Calculated properties

Cd2Zn2S3Se in P3m1, +3% biaxial strain in the (0001) plane by PET-OMAD-S (machine-learned potential) (remark: without LO-TO splitting) -> maximum zone-center phonon frequency (no LO-TO splitting) 320 cm⁻¹
TaNbO5 in Pmc21, +1.5% biaxial strain in the (010) plane by r2SCAN -> unit-cell edge length a 3.610 angstrom, b 12.10 angstrom, lattice constant c 5.657 angstrom, calculated density 4.755 g/cm³, average nearest-neighbor distance 1.856 angstrom, min. O–1NN distance 1.793 angstrom
FeGe3SeSTe2 in Pm by RPBE (remark: not the ground state) -> calculated energy gap 0.00 eV
hexagonal WSi2 by r2SCAN -> volume per atom 13.3 Å³ per atom [experimental value: WSi2 (I4/mmm): volume = 13.48 Å³/atom (diffraction)]
Li6CaCl8 in Fm-3m by SevenNet-0 (machine-learned potential) -> v_L (polycrystal) 4.954 km s⁻¹, polycrystalline transverse sound velocity 2.806 km s⁻¹, θ_D from elastic constants 347.2 K
Sn6C5 in C2/m by revPBE -> DOS near E_F (about ±0.4 eV) 0.290 states/eV per atom
CsCl-type RbBr in Pm-3m by optB88-vdW -> volume per atom 34.5 Å³ per atom [experimental value: RbBr (Fm-3m): volume = 40.65 Å³/atom (diffraction)]
BaSr2MgGe2O8 in P-3m1, -1.5% biaxial strain in the (0001) plane by PBE (remark: doubtful) -> hole eff. mass (directional harmonic avg.) 1.635 m_e